HSE06 gives IrSi3P3 in P1 a theoretical lowest direct bandgap of 2.07 eV, a theoretical band gap with SOC of 1.47 eV and a theoretical lowest direct energy gap with spin–orbit effects of 2.08 eV. In experiments on IrSi3P3 (Cm), the smallest direct gap is 1.8 eV (powder, diffuse reflectance).
r²SCAN predicts that PrNi4B (praseodymium nickel boride) in P6/mmm has a volume per atom of 12.8 Å³ per atom.
r2SCAN with spin–orbit coupling gives NaBBr3 in P21/c a valence-band spin splitting of 0.00 meV, a linear-in-k valence-band spin-splitting parameter of 0.00 eV Å, a spin splitting ΔCB of 0.00 meV and a coefficient α of the linear-in-k spin splitting in the conduction band of 0.00 eV Å.
r2SCAN+rVV10 predicts that La6Rh2IrTe3 (lanthanum rhodium iridium telluride) in C2/m has a distance between the nearest lanthanum and iridium atoms of 2.92 Å, a distance between the nearest lanthanum and rhodium atoms of 2.94 Å and a distance between the nearest lanthanum and tellurium atoms of 3.30 Å.
r²SCAN gives LaY2C6 in C2/m a formation energy of -0.34 eV/atom.
r²SCAN gives intermetallic Y3AuZn in Cmcm a modulus of rigidity (G) of 31.2 GPa, a Young's modulus E of 80.8 GPa, a Poisson ratio of 0.30, a mass density of 7.02 g/cc, a bulk modulus B of 65.6 GPa and a universal anisotropy of 0.36.
r²SCAN predicts that CsInO2 (cesium indium oxide) in I-42d has an average Bader volume per Cs atom of 32.9 Å³, an average Bader volume per In atom of 15.4 Å³ and an average Bader volume per O atom of 17.9 Å³.
r2SCAN+rVV10 predicts that Ba3TiS5 (barium titanium sulfide) in I4/mcm has a conduction-band effective mass of 2.20 mₑ.
r²SCAN predicts that NbV2B6 (niobium vanadium boride) in P6/mmm has a volume per atom of 8.3 Å³ per atom.
r2SCAN+rVV10 predicts that BaLuAgSe3 in Cmcm has an EFG Vzz (Lu) of 6.19 ×10²¹ V/m², an asymmetry parameter of the electric field gradient at Lu of 0.08, a size of the Lu NMR quadrupolar coupling CQ of 522 MHz and a highest NQR transition frequency for Lu of 112 MHz.
r2SCAN+rVV10 predicts that MgIn4S7 (magnesium indium sulfide) in P-3m1 has a distance between the nearest indium and sulfur atoms of 2.51 Å and a distance between the nearest magnesium and sulfur atoms of 2.63 Å.
r2SCAN+U gives NaMgMn2O4 (sodium magnesium manganese oxide) in P-1 a 3d orbital population per Mn atom (occupied states) of 5.1, a Mn 3d-band center vs. VBM (occupied states) of -3.46 eV, a 2p orbital population per O atom (occupied states) of 5.3 and an O 2p-band center vs. VBM (occupied states) of -3.73 eV.
r²SCAN gives intermetallic ScNi2Ga in Fm-3m an average Bader volume per Sc atom of 9.7 Å³, an average Bader volume per Ni atom of 14.7 Å³ and an average Bader volume per Ga atom of 14.6 Å³.
r²SCAN gives intermetallic Y3Pt2Zn9 in Immm a partial DOS of Y 4d states at EF per eV and Y atom of 0.95, a partial DOS of Pt 5d states at EF per eV and Pt atom of 0.17 and a partial DOS of Zn 3d states at EF per eV and Zn atom of 0.010.
r2SCAN+rVV10 gives Cs2Pt3USe6 in Fmmm a net magnetic moment μ of 0.17 μB per atom.
r²SCAN predicts that Zr2CuSb3 (zirconium copper antimonide) in P-4m2 has an average Bader volume per Zr atom of 15.4 Å³, an average Bader volume per Cu atom of 16.5 Å³ and an average Bader volume per Sb atom of 28.6 Å³.
r²SCAN gives Y6AuC3 (yttrium gold carbide) in P21/m a plasma frequency of 1.63 eV, a root-mean-square Fermi velocity of 2.02 ×10⁵ m/s, an electrical resistivity times electron MFP of 44.5 ×10⁻¹⁶ Ω m², a lowest free-carrier plasma energy of 1.02 eV, a largest principal plasma frequency of 2.32 eV and a ρλ product along the best axis of 27.3 ×10⁻¹⁶ Ω m².
r²SCAN predicts that intermetallic VMo5Al2 in P-4m2 has a Re εr at 633 nm wavelength of 5.5 and an absorptive part ε2 of the complex permittivity for 633 nm light of 32.
r2SCAN+rVV10 gives La4CSb2 in I4/mmm an absorptive part of the interband relative permittivity at 0.5 eV of 32, an absorptive part of the interband relative permittivity at 0.75 eV of 17, an absorptive part of the interband relative permittivity at 1 eV of 10, an absorptive part of the interband relative permittivity at 1.25 eV of 7.1, an absorptive part of the interband relative permittivity at 1.5 eV of 5.9 and an absorptive part of the interband relative permittivity at 2 eV of 8.9.
r²SCAN predicts that Hf5TiC5 (hafnium titanium carbide) in C2/m has a bulk modulus of 217 GPa.
r2SCAN+rVV10 gives Tl2YUS4 (thallium yttrium uranium sulfide) in P2/m a distance between the nearest yttrium and sulfur atoms of 2.76 Å, a distance between the nearest uranium and sulfur atoms of 2.80 Å and a distance between the nearest thallium and sulfur atoms of 3.21 Å.
r²SCAN predicts that the 119Sn Mössbauer spectrum of intermetallic Sr3Ag2Sn2 in Pbcm has a site-averaged isomer shift δIS (CaSnO3 or SnO2 reference) of 1.81 mm/s.
r2SCAN+rVV10 gives calcium hydroxide bromide (Ca(OH)Br) in C2/m a volume per atom of 17.7 Å³ per atom.
r²SCAN gives IrSbTe in P213 a 5d orbital population per Ir atom (occupied states) of 8.1, an Ir 5d-band center vs. VBM (occupied states) of -2.52 eV, a 5s orbital population per Sb atom (occupied states) of 1.7, a Sb 5s-band center vs. VBM (occupied states) of -9.14 eV, a 5p orbital population per Sb atom (occupied states) of 3.2 and a Sb 5p-band center vs. VBM (occupied states) of -3.18 eV.